{"compound": "ordered Mg0.5Zn0.5Se", "space_group": "No. 160", "system": "3 GPa", "method": "r²SCAN", "cell volume per atom [Å³ per atom]": 23.3}
{"compound": "KNa3SiCN4", "space_group": "No. 8", "method": "PET-OMat-S (machine-learned potential)", "cell volume per atom [Å³ per atom]": 16.6}
{"compound": "Li2CaMgBr5Cl", "space_group": "P1", "method": "r²SCAN", "cell volume per atom [Å³ per atom]": 25.4}
{"compound": "SnPb2O4", "space_group": "P1", "method": "LDA", "cell volume per atom [Å³ per atom]": 16.8}
{"compound": "CaAg5Ga", "space_group": "No. 119", "method": "r²SCAN", "cell volume per atom [Å³ per atom]": 19.1}
{"compound": "Sc2CF2", "space_group": "No. 164", "method": "PET-MAD-S 1.6 (machine-learned potential)", "cell volume per atom [Å³ per atom]": 12.8}
{"compound": "MgAlPSe", "space_group": "No. 160", "method": "PBEsol", "cell volume per atom [Å³ per atom]": 23.0}
{"compound": "LaCoIrGe2", "space_group": "No. 119", "method": "LAK", "cell volume per atom [Å³ per atom]": 18.6}
{"compound": "PtNi4", "space_group": "No. 87", "method": "MEAM (force field)", "cell volume per atom [Å³ per atom]": 11.7}
{"compound": "La4Au2Zn5Ag", "space_group": "No. 42", "method": "r²SCAN", "cell volume per atom [Å³ per atom]": 23.3}
{"compound": "beryllium telluride", "space_group": "No. 136", "method": "HSE06", "cell volume per atom [Å³ per atom]": 23.5}
{"compound": "β-GaSe", "space_group": "P63/mmc", "experiment": "volume = 24.24 Å³/atom (diffraction)", "method": "rVV10", "cell volume per atom [Å³ per atom]": 25.7}
{"compound": "In3PAs2", "space_group": "No. 156", "method": "PET-MAD-S 1.6 (machine-learned potential)", "cell volume per atom [Å³ per atom]": 27.5}
{"compound": "Na2OsZnC6N6", "space_group": "No. 225", "method": "MS2", "cell volume per atom [Å³ per atom]": 18.4}
{"compound": "Al2Ru", "space_group": "P4/mmm", "method": "r²SCAN", "cell volume per atom [Å³ per atom]": 13.8}
{"compound": "ordered BaMg0.5Cd0.5ZnSe3", "space_group": "No. 12", "system": "(010) plane strained biaxially by +0.8%", "method": "PBEsol", "cell volume per atom [Å³ per atom]": 25.2}
{"compound": "Nb2MoAu", "space_group": "No. 225", "method": "r²SCAN", "cell volume per atom [Å³ per atom]": 17.3}
{"compound": "zircon-type hafnium silicate", "system": "(001) plane strained biaxially by +1%", "experiment": "unstrained HfSiO4 (I41/amd): volume = 10.73 Å³/atom (diffraction)", "method": "MACE-MPA-0+D3(BJ) (machine-learned potential)", "cell volume per atom [Å³ per atom]": 11.0}
{"compound": "WRh4Al3", "space_group": "P4/mmm", "method": "PET-OMat-S (machine-learned potential)", "cell volume per atom [Å³ per atom]": 13.8}
{"compound": "tellurium dioxide", "space_group": "No. 5", "system": "(100) plane strained biaxially by -1.5%", "experiment": "unstrained TeO2 (P41212): volume = 14.70 Å³/atom (diffraction)", "method": "PET-OMAD-S+D3(BJ) (machine-learned potential)", "remark": "doubtful: it relaxed to a cell whose proportions differ from the given one's by over 8%", "cell volume per atom [Å³ per atom]": 14.0}
{"compound": "NiRh2", "space_group": "No. 71", "method": "SCAN+rVV10", "cell volume per atom [Å³ per atom]": 12.5}
{"compound": "BaPt3Ge2", "space_group": "No. 191", "method": "OFR2", "cell volume per atom [Å³ per atom]": 19.4}
{"compound": "Pb2TiNbO6", "space_group": "No. 123", "method": "r²SCAN", "cell volume per atom [Å³ per atom]": 12.8}
{"compound": "tin monoxide", "space_group": "No. 186", "experiment": "SnO (P4/nmm): volume = 17.48 Å³/atom (diffraction)", "method": "rVV10", "cell volume per atom [Å³ per atom]": 18.0}